First-principles data

cubic cadmium telluride was studied in r2SCAN+SOC, where its atomic volume equals 35.3 Å³ per atom. In the lab, it shows a volume of 34.01 Å³/atom (diffraction).
A two-dimensional (2D) nanosheet of As (arsenic) (uniaxial strain of +3% in the sheet plane, transverse to the shortest primitive vector) was studied in SevenNet-l3i5 (machine-learned potential), where its total energy per atom referenced to zero strain equals 1.864 meV per atom and its 2D uniaxial stress σ (positive in tension) equals 0.454 N/m.
A two-dimensional (2D) nanosheet of Zn2NBr (in the Zn2NCl lattice) was studied in LAK (remark: doubtful), where its VBM depth below vacuum equals 4.18 eV.
Within PBEsol, Ga4P3N [P-43m, #215] is found to have an E_f of -0.31 eV/atom.
Within PET-OMat-S (machine-learned potential), rocksalt lanthanum antimonide [Fm-3m, #225] is found to have a bulk modulus of 50 GPa. Experiment gives it a bulk modulus of 71.5 GPa (powder, high-pressure X-ray diffraction).
Within PBEsol, a two-dimensional (2D) nanosheet of SnS2 (tin disulfide) (remark: without LO-TO splitting) is found to have an ω_max(Γ) of 357 cm-1.
Within GFN1-xTB (tight binding), ordered Sn0.2Si0.8C [I-4, #82] (remark: without LO-TO splitting) is found to have an ω_max(Γ) of 784 cm-1.
Within PET-MAD-S 1.6 (machine-learned potential), Mg6SeTe5 [P-3m1, #164] is found to have a bulk modulus of 48 GPa.
ordered Mg0.75Zn0.25O [R-3m, #166] (+1% strain applied along the [0001] axis) was studied in PBE+D3(BJ), where its atomic volume equals 9.5 Å³ per atom.
Within PBE, marcasite-type iron diselenide [Pnnm, #58] (remark: doubtful) is found to have a computed bandgap of 0.36 eV. Experiment gives it a band gap of 1.0 eV (orthorhombic).
Within PBEsol, ZrVIrSi2 [I-4m2, #119] is found to have an E_f of -0.73 eV/atom.
L12 Fe3Ga was studied in revPBE, where its DOS within ~0.2 eV of E_F equals 0.438 states/eV per atom, its Fermi-surface average of v_F equals 2.789 10⁵ m/s, its spin polarization ratio near the Fermi energy equals -52.70 % and its maximum site-projected spin moment equals 2.402 μB. Experimentally, Fe3Ga (Fm-3m) has an ordered moment of 1.7 μB (for Fe).
Within MACE-MPA-0 (machine-learned potential), ScIn2GaO6 [R3] is found to have an isotropic shear modulus μ (Hill approximation) of 67.86 GPa, a Young's modulus (Voigt–Reuss–Hill average) of 178.6 GPa, an elastic stiffness c11 of 275.7 GPa, an elastic stiffness c12 of 138.8 GPa, an elastic stiffness c13 of 101.3 GPa and an elastic stiffness c33 of 231.7 GPa.
Within PBEsol, Pb2HfTiS6 [Pmm2, #25] (pressurized to 2 GPa) is found to have a hole conductivity effective mass (directional harmonic mean) of 0.626 m_0.
Within rev-vdW-DF2, VSn2S5Se [P3m1] is found to have an a-axis lattice constant of 3.585 Å, a lattice parameter c of 17.55 Å, a calculated density of 4.486 g/cm^3, an average nearest-neighbour interatomic distance of 2.531 Å, a smallest first-neighbour distance of tin of 2.566 Å and a distance from tin to the furthest atom in its first coordination sphere of 2.569 Å.
Within PBE, ordered Ga0.2Sc0.8N [R-3m, #166] is found to have a lowest optical phonon frequency at Γ (imaginary shown as negative) of 92.20 cm-1, an average high-frequency dielectric constant of 10.49 and a mean long-wavelength refractive index of 3.239.